Simulation summary

Formula  Space group  Functional  Result  experiment
cubic thallium manganese chloride  -  BEEF-vdW  a-axis lattice constant 5.116 Å  a = 5.02 Å (G0, cubic perovskite, 330 K)
K2CuGa3Se6  C2/c, no. 15  revPBE  a-axis lattice constant 11.328 Å; unit-cell parameter b 11.365 Å; c 21.507 Å; lattice angle β 97.65 °  -
zinc-blende InP  F-43m  r²SCAN0  a-axis lattice constant 5.874 Å  a = 5.87 Å (cubic, single crystal)
rock-salt strontium telluride  -  PBE  a-axis lattice constant 6.718 Å  a = 6.66 Å (NaCl type, 298 K)
hexagonal InGaO3  P63/mmc, no. 194  AM05  a-axis lattice constant 3.329 Å; c 12.075 Å  a = 3.31, c = 12.039 Å (database record of J. Inorg. Nucl. Chem. 30)
rock-salt europium telluride  Fm-3m, no. 225  r²SCAN0  a-axis lattice constant 6.638 Å  a = 6.6 Å (NaCl type, 298 K)
K2Ca(CO3)2  R-3m  r²SCAN+D4  a-axis lattice constant 5.372 Å; c 17.880 Å  a = 5.38, c = 18.12 Å (bütschliite)
brucite (magnesium hydroxide)  -  HSEsol  a-axis lattice constant 3.122 Å; c 4.599 Å  a = 3.12, c = 4.73 Å (CdI2 type (C6))
hexagonal holmium manganite  P63cm, no. 185  rVV10  a-axis lattice constant 6.138 Å; c 11.566 Å  a = 6.141, c = 11.434 Å (X-ray diffraction)
EuIn2As2  P63/mmc, no. 194  PBEsol  a-axis lattice constant 4.210 Å; c 17.504 Å  a = 4.205, c = 17.887 Å (hexagonal)
NaCl-type calcium telluride  -  r²SCANh  a-axis lattice constant 6.381 Å  a = 6.345 Å (rocksalt)
FeB-type lanthanum monosilicide  Pnma, no. 62  vdW-DF3-opt2  a-axis lattice constant 8.422 Å; unit-cell parameter b 3.985 Å; c 6.005 Å  a = 8.38, b = 3.99, c = 6.02 Å (diffraction, on the paper's own axes)
PrLuSe3  Cmcm  optB86b-vdW  a-axis lattice constant 4.022 Å; unit-cell parameter b 13.012 Å; c 9.939 Å  a = 4.005, b = 12.996, c = 9.865 Å (193 K, diffraction, on the paper's own axes)
Cr2GaC (chromium gallium carbide)  P63/mmc, no. 194  SCAN  a-axis lattice constant 2.954 Å; c 12.427 Å  a = 2.885, c = 12.606 Å (295 K, powder XRD)
Ba4Ga4SnSe12  P-421c, no. 114  revPBE  a-axis lattice constant 14.120 Å; c 6.634 Å  a = 13.607, c = 6.51 Å (tetragonal)
GdPd3  Pm-3m, no. 221  LDA  a-axis lattice constant 4.030 Å  a = 4.08 Å (diffraction)
β-Na2S2  P63/mmc  HSEsol  a-axis lattice constant 4.442 Å; c 10.106 Å  a = 4.494, c = 10.228 Å (β, Li2O2 type, X-ray diffraction)
EuIrGe3  I4mm, no. 107  LAK  a-axis lattice constant 4.468 Å; c 10.178 Å  a = 4.43, c = 10.041 Å (tetragonal BaNiSn3-type, powder XRD)
IrGe  Pnma, no. 62  BEEF-vdW  a-axis lattice constant 5.635 Å; unit-cell parameter b 3.622 Å; c 6.352 Å  a = 5.6, b = 3.494, c = 6.287 Å (295 K, powder X-ray diffraction, on the paper's own axes)
rock-salt lutetium nitride  -  B3LYP  a-axis lattice constant 4.797 Å  a = 4.76 Å (powder)
zinc-blende GaP  F-43m  BEEF-vdW  a-axis lattice constant 5.526 Å  a = 5.45 Å (zincblende, table headed low temperature)
rock-salt hafnium carbide  Fm-3m, no. 225  rVV10  a-axis lattice constant 4.682 Å  a = 4.64 Å
ZnSb2O6  P42/mnm  B3LYP  a-axis lattice constant 4.726 Å; c 9.355 Å  a = 4.67, c = 9.26 Å (trirutile)
Li2MoO3(TeO3)  P21/c  AM05  a-axis lattice constant 5.362 Å; unit-cell parameter b 13.178 Å; c 8.474 Å; lattice angle β 124.85 °  -
B1 titanium carbide  -  rVV10  a-axis lattice constant 4.356 Å  a = 4.32 Å
KZn4(BO3)3  P2/c  PBE+D3  a-axis lattice constant 6.929 Å; unit-cell parameter b 5.016 Å; c 12.539 Å; lattice angle β 92.88 °  -
CsCl-type YMg  -  PBE0  a-axis lattice constant 3.815 Å  a = 3.797 Å (diffraction)
CaZnOS  P63mc  rVV10  a-axis lattice constant 3.775 Å; c 11.477 Å  a = 3.757 Å (hexagonal)
chalcopyrite silver indium sulfide  -  revTPSS  a-axis lattice constant 5.910 Å; c 11.330 Å  a = 5.828, c = 11.19 Å (chalcopyrite, 298 K, low-temperature form)
beta-iron monoboride  -  PBE  a-axis lattice constant 5.409 Å  a = 5.493 Å (polycrystal, XRD, on the paper's own axes)
brownmillerite Sr2Co2O5  Ima2, no. 46  LDA  a-axis lattice constant 15.386 Å; unit-cell parameter b 5.326 Å; c 5.288 Å  a = 15.778, b = 5.574, c = 5.47 Å (diffraction, on the paper's own axes)
LaIn3  Pm-3m, no. 221  vdW-DF-cx  a-axis lattice constant 4.715 Å  a = 4.739 Å